PBEsol+DMFT gives HfScNbB6 (No. 187) a largest lasting moment of a d shell in the paramagnet of 0.073 μB, a largest instantaneous moment of a d shell of 1.669 μB and a mass enhancement of the quasiparticles of 1.025.
HSE06 predicts that a thin (110)-oriented layer of Fe4Ir (film thickness ~9 Å, {310}-oriented with respect to the parent cubic axes) has a calculated band gap of 0.00 eV.
Experiment gives Ba5Cr5O14 (P-3m1) an ordered moment of 1.4 μB (5-layer polytype, for Cr, 5 K, neutron powder diffraction). optB88-vdW+U gives Ba5Cr5O14 (No. 164) (remark: not the ground state) a largest spin moment on one atom of 2.804 μB.
HSE06 predicts that NaMoIn2F6 (P4/mmm) has a calculated band gap of 2.35 eV.
LDA gives a double perovskite Sr2YTaO6(010) slab (5.9 Å slab) (remark: doubtful: it includes the strain energy of another functional's geometry) a surface energy of 1.40 J/m².
r2SCAN predicts that the (110) surface of B2 ScZn (Pm-3m) (9.3 Å film) has a density of states within about 0.2 eV of the Fermi level of 1.215 states/eV per atom.
HSE06 gives the (10-10) surface of SrCu3Si2 (P63/mmc) (3.5 Å film) (remark: doubtful: it includes the strain energy of another functional's geometry) a surface energy of 1.00 J/m².
HSE06 predicts that KTlI2 (No. 12) has a volume of 45.5 Å³ per atom.
HSE06 gives Cu substituting for Mn in Y2MnGa3 (P63/mmc) (25% Cu) a density of states within about 0.4 eV of the Fermi level of 0.452 states/eV per atom, a spin polarisation near the Fermi level of 12.22 %, a net spin moment of the cell of 11.9 μB and a largest spin moment on one atom of 4.286 μB.
r2SCAN predicts that a TaRh2Al(110) slab (No. 123) (4.1 Å slab) has a surface energy of 2.48 J/m².
r2SCAN predicts that a neutral Se vacancy (4-fold site) in Co9Se8 (I4/mmm) (34-atom cell, Se-rich) (remark: doubtful) has a defect formation energy of 2.32 eV.
HSE06 predicts that a neutral Ca interstitial in CaZn4Si3 (P4/mmm) (32-atom cell, from the pure elements) (remark: doubtful: it includes the strain energy of another functional's geometry) has a defect formation energy of 1.35 eV.
HSE06 gives an YbPtGe(010) slab (No. 62) (6.5 Å slab) (remark: doubtful: it includes the strain energy of another functional's geometry) a surface energy of 1.18 J/m².
r2SCAN gives a neutral Al-on-Ir antisite in Zr3Ir2RhAl3 (No. 157) (27-atom supercell) a density of states within about 0.4 eV of the Fermi level of 0.495 states/eV per atom.
r2SCAN predicts that Zr on the Nb site in orthorhombic KNbO3 (1 out of 8) has a substitution energy of 0.51 eV.
r2SCAN predicts that ordered TiTa1.5Nb0.5Mo5 (No. 47) has a density of states within about 0.4 eV of the Fermi level of 0.792 states/eV per atom and an energy of mixing from TiTa2Mo5 and TiNb2Mo5 in the I4/mmm structure of -0.272 meV/atom.
PBEsol+DMFT gives a sheet of Pd5BiSe2 (I4/mmm) (3 layers) a calculated band gap of 0.00 eV.
SG4 gives an orthorhombic YInO3(001) slab (10.9 Å slab) an ionization potential of 5.47 eV.
PBEsol gives Ta on the Ti site (site 1 of 3) in ordered Hf0.5Ti1.5CAs (No. 156) (1 out of 12) a substitution energy of 0.29 eV.
SevenNet-l3i5 (machine-learned potential) predicts that Pd on the Pt site in PtAu3 (No. 187) (1 out of 9) has a substitution energy of -0.20 eV.
r2SCAN gives a neutral Mo interstitial in SrMo2Si2C (No. 123) (24-atom supercell) a largest shift of a host atom of 0.887 Å.
PBEsol predicts that CaY2O4 (No. 227) has a bulk modulus of 120 GPa.
SevenNet-l3i5 (machine-learned potential) gives IrAgAuZn6 (No. 8) a shear modulus (Hill average) of 16.37 GPa, a Young's modulus (Hill average) of 46.90 GPa, a highest zone-centre vibration of the computed cell of 174.7 cm⁻¹, an energy of mixing from IrAu2Zn6 and IrAg2Zn6 in the C2/m structure of -4.970 meV/atom, a Poisson's ratio (Hill average) of 0.433 and a longitudinal speed of sound in a polycrystal of 3.573 km/s.
PBEsol predicts that the (110) surface of FeSi2 (P4/mmm) (9.5 Å film) has a density of states within about 0.2 eV of the Fermi level of 0.531 states/eV per atom.